Simulation summary

Within PBE, CaMn3Si7 in R-3c is found to have a volume of 14.7 Å³ per atom.
Within PBE, ordered In0.25Ga0.75N in Amm2 (-1.5% (010) biaxial strain) is found to have a volume of 12.6 Å³ per atom.
Within r²SCAN, Sn3Ge5 in P-43m (on the lattice of Sn3Si5) is found to have a density of states at the Fermi level of 0.010 states/eV per atom.
Within r²SCAN, Hf3WO8 in C222 is found to have a formation energy of -3.25 eV per atom.
Within PET-OMAD-S (machine-learned potential), AuCl6Cs2P in P4/mmm is found to have an elastic constant C44 of 9.49 GPa, a Poisson's ratio (Hill average) of 0.295, a longitudinal speed of sound in a polycrystal of 3.310 km/s, a transverse speed of sound in a polycrystal of 1.784 km/s and an elastic Debye temperature of 198.8 K.
Within PBEsol, calcite LuBO3 in R-3c is found to have a lattice constant a of 4.915 Å, a lattice constant c of 16.08 Å, a density of 6.922 g/cm³ and a mean distance to the nearest neighbour of 1.552 Å. As measured, LuBO3 (R-3c) has a = 4.913, c = 16.214 Å (calcite type). As measured, LuBO3 (phase not stated) has a density of 6.9 g/cm³.
Within PBE+U, F6FeK2Mg in Cmmm is found to have a formation energy of -3.19 eV per atom.
Cr2Fe2NiO8 in Cmce was studied in PBE+U, where its lattice constant a equals 6.036 Å, its lattice constant b equals 11.61 Å and its lattice constant c equals 8.317 Å.
GeSiSn in Cm was studied in optB88-vdW, where its volume equals 26.8 Å³ per atom.
BrFTl2 in P4/mmm was studied in LDA, where its volume equals 28.0 Å³ per atom.
Within PBE, ordered W0.5Mo0.5Se2 in P-6m2 (remark: doubtful: it includes the strain energy of another functional's geometry) is found to have a formation energy of -0.59 eV per atom.
Within HSE06@PBE, α-GaAsO4 in P3121 (+2% biaxial strain in the (0001) plane, other dimensions held) is found to have a theoretical smallest direct gap of 4.921 eV.
NbPS6Sr in P312 was studied in SevenNet-0 (machine-learned potential), where its lowest optical phonon at the zone centre (negative if imaginary) equals -162.3 cm⁻¹.
CsO in Immm (+2% biaxial strain parallel to (100), zero out-of-plane strain) was studied in PBEsol (remark: without LO-TO splitting), where its highest zone-center phonon equals 828 cm⁻¹. Experiment gives unstrained CsO (Immm) a highest zone-centre phonon of 742 cm⁻¹ (by Raman scattering).
Within PBEsol, Si2GeO6 in C222 (+2.25% biaxial strain in the (001) plane) is found to have a mean in-plane stress, positive in tension of 2.595 GPa.
1T-HfS2 in P-3m1 was studied in GW (G0W0@PBE), where its theoretical smallest direct gap equals 2.677 eV.
LiNi2Sn in Fm-3m was studied in PET-OMat-S (machine-learned potential), where its volume equals 13.4 Å³ per atom. Experiment gives it a volume of 13.25 Å³/atom (diffraction).
Within PET-OMat-S (machine-learned potential), ordered Ta0.2Nb0.8P in Amm2 is found to have a shear modulus (Hill average) of 118.8 GPa, a Young's modulus (Hill average) of 294.4 GPa, a Poisson's ratio (Hill average) of 0.239, a longitudinal speed of sound in a polycrystal of 6.905 km/s, a transverse speed of sound in a polycrystal of 4.042 km/s and an elastic Debye temperature of 527.8 K.
Ta2Ag in I4/mcm was studied in MS2, where its theoretical band gap equals 0.00 eV.
Within r²SCAN, CsI3Mn in P6_3/mmc (+2% (0001) biaxial strain) is found to have a theoretical band gap of 2.84 eV.
ordered In0.25Al0.75Sb in R3m was studied in PET-OMat-S (machine-learned potential), where its lowest optical phonon at the zone centre (negative if imaginary) equals 31.16 cm⁻¹.
rutile GeO2 (+0.75% (001) biaxial strain) was studied in PET-OMat-S (machine-learned potential), where its volume equals 9.9 Å³ per atom. When unstrained GeO2 (P42/mnm) is measured, the volume is 9.26 Å³/atom (diffraction).
Within PBEsol, Cd3SSe5Zn3 in P3m1 is found to have a formation energy of -0.59 eV per atom.
Within GLLB-SC, HfO9Pb3TiZr in P3m1 (+2% (0001) biaxial strain) is found to have an electron effective mass of 0.61 electron masses.
MnNiP2 in P-3m1 was studied in SevenNet-l3i5 (machine-learned potential), where its formation energy equals -0.47 eV per atom.
Within PBEsol, Ru3Sb4 in C2/m is found to have a formation energy of -0.12 eV per atom.
Within PBE+U, CrO4RhTl in C2/c is found to have a largest spin moment on one atom of 2.920 μB.
GaO6Sr2V in P4/mmm was studied in PBE, where its formation energy equals -2.50 eV per atom.
Cu2S4TiZn in I-4 was studied in PBE0, where its theoretical band gap equals 2.53 eV.
Ga6AlAs6Sb in Cm (+1.6% biaxial strain in the (001) plane) was studied in PBEsol, where its theoretical smallest direct gap equals 0.177 eV.
HfZrGe2O8 in P2 was studied in PBEsol, where its volume equals 12.4 Å³ per atom.
BGa5P6 in P3m1 was studied in PBEsol, where its theoretical band gap equals 0.63 eV.